First-principles data

Q: What does DFT-r2SCAN give for Ca3Ga2P4 in C2/c?
A: The mean atomic volume is 22 A^3/atom.

Q: What does DFT-HSE06 give for In2STe2 in Imm2?
A: The mean atomic volume is 34 A^3/atom.

Task: estimate the CHGNet 0.3.0 (machine-learned potential) result for AgN2NaO4 in Fdd2 (remark: doubtful: it relaxed to a cell whose proportions differ from the given one's by over 8%).
Answer: mean atomic volume 15 A^3/atom
In experiments on it, the volume is 14.39 Å³/atom (diffraction).

Task: estimate the DFT-r2SCAN result for Al3Cu2Pd in P4/mmm.
Answer: mean atomic volume 13 A^3/atom